First-principles data

MS-PBEl predicts that SrGa$_{3}$Si (space group I4mm, tetragonal) has an average volume per atom of 21.1 Å3/atom.
PET-OMAD-S (machine-learned potential) gives Li$_{2}$MgSiSe$_{3}$S (space group P1, triclinic) an average volume per atom of 22.5 Å3/atom.
r2SCAN gives SnPb$_{2}$SiO$_{8}$ (space group Immm, orthorhombic) an average volume per atom of 11.9 Å3/atom.
HSE06 predicts that Sr$_{5}$Se$_{4}$Te (space group Immm, orthorhombic) (remark: without LO-TO splitting) has a top zone-centre optical mode of 176 cm-1.
BLYP predicts that MgMo$_{2}$O$_{4}$ (space group Fd$\bar{3}$m, cubic) (at 6 GPa) has a DOS within ~0.4 eV of E$_{F}$ of 0.511 states/eV per atom.
OFR2 predicts that LaPtGe$_{2}$As (space group I4mm, tetragonal) has an E$_{form}$ of -0.76 eV atom⁻¹.
HSE06 predicts that Mg$_{5}$CdO$_{6}$ (space group P$\bar{3}$m1, trigonal) (in the Mg$_{5}$ZnO$_{6}$ lattice) has a computed lowest direct bandgap of 4.522 eV.
PBEsol+SOC gives V3Mn2Co (space group P4/mmm) a computed bandgap energy of 0.00 eV.
r2SCAN gives LiCa4B3N6 (space group Im-3m) an average volume per atom of 12.7 Å3/atom. In experiments on it, the volume is 12.86 Å³/atom (diffraction).
optB88-vdW gives Ba2RhPd (space group R3m) (+1.5% uniaxial strain along [1-100]) a DOS within ~0.2 eV of E$_{F}$ of 0.665 states/eV per atom and an average Fermi velocity of 2.642 10⁵ m/s.
r2SCAN predicts that Be$_{2}$ZnCdTe$_{4}$ (space group Pc, monoclinic) has a hole effective mass (harmonic mean over directions) of 0.346 m0.
r2SCAN predicts that CaBr$_{2}$ (space group Fm$\bar{3}$m, cubic) has a static k value of 10.7.